Calculations on Rb5AuO2Te [P4/mmm] (in the unit cell of Rb5AgO2Te) with PBEsol (remark: without LO-TO splitting) yield an ω_max(Γ) of 577 1/cm.

Experimentally, unstrained La4Se3O4 (Amm2) has a band gap of 1.89 eV (diffuse reflectance). Calculations on La4Se3O4 [Amm2] (under biaxial strain of -2.4% in the (010) plane, other dimensions fixed) with HSE06 yield a calculated lowest direct bandgap of 1.892 eV.

With LDA, we obtain for CsKTe [R-3m] a volume of 48.2 Å³ per atom.

Calculations on NaNCO [Cmcm] with r2SCAN+D3(BJ) yield a volume of 13.7 Å³ per atom.

With PBEsol, we obtain for TiWSSe3 [P3m1] a mean density of states in a window of roughly ±0.2 eV centred on EF of 0.336 states/eV per atom.

Calculations on CaSnF6 [Fm-3m] (at 4 GPa) with HSE06 yield a calculated Eg of 8.40 eV.

With PBEsol, we obtain for Nb4ZnAlC2 [P-6m2] a wavenumber of the lowest-lying optical phonon at the Brillouin zone centre (negative if imaginary) of 71.67 1/cm.

With PBEsol, we obtain for KAgSO4 [I-4] a wavenumber of the lowest-lying optical phonon at the Brillouin zone centre (negative if imaginary) of -28.70 1/cm, a relative permittivity εr (electronic contribution, averaged over directions) of 2.405, a polarization-averaged long-wavelength refractive index of 1.551 and a birefringence Δn (ne − no) of -0.010.

Calculations on Ga3Al2Bi3Sb2 [C2] with PBEsol yield a volume of 30.6 Å³ per atom.

Calculations on ordered Hf0.5Ti0.5B2 [Immm] with MACE-MPA-0 (machine-learned potential) yield a compression modulus of 247 GPa.

With DD-r2SCANH, we obtain for ordered Mg0.5Hg0.5S [Pmc2_1] a calculated Eg of 2.60 eV.

Calculations on FeCoNi2 [P4/mmm] with HISS (remark: doubtful: it relaxed to a cell whose proportions differ from the given one's by over 8%) yield a mean density of states in a window of roughly ±0.2 eV centred on EF of 0.338 states/eV per atom, a spin polarization near the Fermi level of -51.95 % and a largest local spin magnetic moment μ_spin of 3.444 μ_B.

Calculations on L21 TiNi2In with HSE06 (remark: without LO-TO splitting) yield an ω_max(Γ) of 223 1/cm.

Calculations on Rb2AuAgTe2 [C2/m] with r2SCAN yield a ⟨d⟩ from the Te site to its 2 NNs of 2.644 Å.

With SevenNet-l3i5 (machine-learned potential), we obtain for Sc2PbSnO6 [R3] an elastic stiffness coefficient c44 of 49.92 GPa, a VRH Poisson's ratio of 0.322, a longitudinal sound velocity vl (polycrystalline) of 5.712 km s⁻¹, a polycrystalline shear wave velocity of 2.927 km s⁻¹ and a Debye temperature from elastic wave velocities of 410.6 K.

With r2SCAN-L, we obtain for MoPd4 [I4/m] (+3% biaxial strain in the (001) plane) a mean density of states in a window of roughly ±0.2 eV centred on EF of 0.828 states/eV per atom, an E_strain of 15.32 meV/atom and an average in-plane stress (tensile positive) of 5.005 GPa.